DFT results

Q: What does rVV10 give for Ti$_{2}$GeC MAX phase [#194]?
A: The speed of sound for longitudinal waves is 7.23 km s⁻¹, the shear wave velocity is 4.32 km s⁻¹ and the characteristic Debye temperature Θ is 595 K.
Experimentally, it has a Debye temperature of 728 K (211 MAX phase, from elastic constants).

Q: What does optB86b-vdW give for Ca3 Li1 O6 Os1 [#167]?
A: The speed of sound for longitudinal waves is 6.04 km s⁻¹, the shear wave velocity is 3.40 km s⁻¹ and the characteristic Debye temperature Θ is 491 K.

Task: estimate the OFR2 result for cubic strontium fluoride.
Answer: speed of sound for longitudinal waves 5.45 km s⁻¹, shear wave velocity 3.03 km s⁻¹ and characteristic Debye temperature Θ 399 K
Experiment gives it a longitudinal speed of sound of 5.248 km/s (fluorite, 295 K, Hill average of single-crystal constants, ultrasonic pulse), a transverse speed of sound of 2.857 km/s (fluorite, 298 K, Hill average of single-crystal constants, ultrasonic pulse) and a Debye temperature of 380 K.

Q: What does revTPSS give for monoclinic zinc tungstate?
A: The speed of sound for longitudinal waves is 5.40 km s⁻¹, the shear wave velocity is 2.65 km s⁻¹ and the characteristic Debye temperature Θ is 394 K.

Task: estimate the optB86b-vdW result for Al1 Ge1 Nd1 [#109].
Answer: speed of sound for longitudinal waves 5.04 km s⁻¹, shear wave velocity 3.02 km s⁻¹ and characteristic Debye temperature Θ 353 K

Task: estimate the revTPSS result for Au2 Ge2 La1 [#139].
Answer: speed of sound for longitudinal waves 3.83 km s⁻¹, shear wave velocity 2.00 km s⁻¹ and characteristic Debye temperature Θ 242 K

Q: What does OFR2 give for 3C-silicon carbide?
A: The speed of sound for longitudinal waves is 12.1 km s⁻¹, the shear wave velocity is 7.69 km s⁻¹ and the characteristic Debye temperature Θ is 1142 K.
In the lab, it shows a longitudinal speed of sound of 11.2 km/s (cubic) and a Debye temperature of 1200 K (3C, quoted as acoustic-phonon Debye temperature, approximate). In the lab, SiC (phase not stated) shows a transverse speed of sound of 7.3 km/s.

Task: estimate the optB86b-vdW result for spinel mercury chromium selenide.
Answer: speed of sound for longitudinal waves 3.91 km s⁻¹, shear wave velocity 1.85 km s⁻¹ and characteristic Debye temperature Θ 218 K
In the lab, it shows a Debye temperature of 540 K (spinel, high temperature range).

Task: estimate the RPBE result for CrB-type niobium monoboride [#63].
Answer: speed of sound for longitudinal waves 8.33 km s⁻¹, shear wave velocity 5.13 km s⁻¹ and characteristic Debye temperature Θ 743 K
Experimentally, it has a Debye temperature of 566 K (calorimetric, traces of Nb3B2, low-temperature specific heat).

Task: estimate the PBEsol result for EuOs4Sb12 [Im-3].
Answer: speed of sound for longitudinal waves 4.24 km s⁻¹, shear wave velocity 2.26 km s⁻¹ and characteristic Debye temperature Θ 259 K
When it is measured, the Debye temperature is 304 K (filled skutterudite, single crystal, calorimetric, with separate Einstein mode).

Task: estimate the vdW-DF3-opt2 result for CsCl-type cesium bromide [#221].
Answer: speed of sound for longitudinal waves 2.63 km s⁻¹, shear wave velocity 1.53 km s⁻¹ and characteristic Debye temperature Θ 150 K
Experimentally, it has a longitudinal speed of sound of 2.478 km/s (CsCl type, single crystal, 298 K, Hill average of single-crystal constants, ultrasonic pulse), a transverse speed of sound of 1.413 km/s (CsCl type, single crystal, 286 K, Hill average of single-crystal constants, ultrasonic pulse) and a Debye temperature of 145 K (single crystal).

Task: estimate the r2SCAN result for KTaO3 [Pm-3m].
Answer: speed of sound for longitudinal waves 7.49 km s⁻¹, shear wave velocity 4.41 km s⁻¹ and characteristic Debye temperature Θ 618 K
Experiment gives it a Debye temperature of 594 K (cubic perovskite, from elastic constants).

Q: What does rVV10 give for CaF2-type cobalt disilicide?
A: The speed of sound for longitudinal waves is 7.20 km s⁻¹, the shear wave velocity is 3.55 km s⁻¹ and the characteristic Debye temperature Θ is 499 K.
In the lab, it shows a Debye temperature of 520 K (calorimetric, low-temperature specific heat).

Task: estimate the revPBE result for berthierite (FeSb2S4) [Pnma] (remark: it relaxed far from the starting structure).
Answer: speed of sound for longitudinal waves 2.09 km s⁻¹, shear wave velocity 1.60 km s⁻¹ and characteristic Debye temperature Θ 166 K
In the lab, it shows a Debye temperature of 247 K (orthorhombic berthierite, ceramic, calorimetric, heat capacity below 6 K).

Q: What does AM05 give for chalcopyrite copper iron sulfide?
A: The speed of sound for longitudinal waves is 4.88 km s⁻¹, the shear wave velocity is 2.21 km s⁻¹ and the characteristic Debye temperature Θ is 287 K.
Experiment gives CuFeS2 (I-42d) a longitudinal speed of sound of 4.72 km/s (tetragonal chalcopyrite, ceramic, 300 K, ultrasonic 5 MHz transducer), a transverse speed of sound of 2.536 km/s (tetragonal chalcopyrite, ceramic, 300 K, ultrasonic 5 MHz transducer) and a Debye temperature of 294 K (chalcopyrite).

Q: What does revPBE give for In1 Pd1 [#221]?
A: The speed of sound for longitudinal waves is 3.68 km s⁻¹, the shear wave velocity is 1.62 km s⁻¹ and the characteristic Debye temperature Θ is 203 K.

Task: estimate the revTPSS result for La2O2(SO4) [C2/c].
Answer: speed of sound for longitudinal waves 5.40 km s⁻¹, shear wave velocity 2.70 km s⁻¹ and characteristic Debye temperature Θ 374 K
Measurements on La2O2(SO4) (C2/c) find a Debye temperature of 360 K (powder, calorimetric, common value for Y, La and Eu compounds, +/-50 K, heat-pulse calorimetry).

Task: estimate the rev-vdW-DF2 result for SmPd2Al3 [P6/mmm].
Answer: speed of sound for longitudinal waves 5.37 km s⁻¹, shear wave velocity 2.99 km s⁻¹ and characteristic Debye temperature Θ 379 K

Q: What does revPBE give for ThCr2Si2-type LaPd$_{2}$As$_{2}$?
A: The speed of sound for longitudinal waves is 4.16 km s⁻¹, the shear wave velocity is 2.04 km s⁻¹ and the characteristic Debye temperature Θ is 249 K.
In experiments on it, the Debye temperature is 261 K (calorimetric, low-temperature specific heat).

Task: estimate the optB88-vdW result for Mn3Sn [P63/mmc].
Answer: speed of sound for longitudinal waves 4.67 km s⁻¹, shear wave velocity 2.45 km s⁻¹ and characteristic Debye temperature Θ 333 K

Q: What does revPBE+D3 give for fluorite-type lutetium dihydride?
A: The speed of sound for longitudinal waves is 4.31 km s⁻¹, the shear wave velocity is 2.54 km s⁻¹ and the characteristic Debye temperature Θ is 384 K.
As measured, LuH2 (Fm-3m) has a Debye temperature of 361 K.

Q: What does revPBE+D3 give for rock-salt rubidium iodide?
A: The speed of sound for longitudinal waves is 2.16 km s⁻¹, the shear wave velocity is 1.17 km s⁻¹ and the characteristic Debye temperature Θ is 95.0 K.
As measured, RbI (Fm-3m) has a longitudinal speed of sound of 2.24 km/s (298 K), a transverse speed of sound of 1.2 km/s (at 298 K) and a Debye temperature of 103 K (from elastic constants).

Q: What does vdW-DF3-opt2 give for hcp zinc?
A: The speed of sound for longitudinal waves is 4.00 km s⁻¹, the shear wave velocity is 2.28 km s⁻¹ and the characteristic Debye temperature Θ is 287 K.
When it is measured, the longitudinal speed of sound is 4.21 km/s (298 K), the transverse speed of sound is 2400 m/s and the Debye temperature is 310 K (hexagonal, approximate).

Q: What does revPBE+D3 give for half-Heusler titanium cobalt antimonide [#216]?
A: The speed of sound for longitudinal waves is 5.97 km s⁻¹, the shear wave velocity is 3.35 km s⁻¹ and the characteristic Debye temperature Θ is 438 K.
When it is measured, the longitudinal speed of sound is 5.699 km/s, the transverse speed of sound is 3.23 km/s (half-Heusler, ceramic) and the Debye temperature is 417 K (half-Heusler, from elastic constants, sound velocity measurement).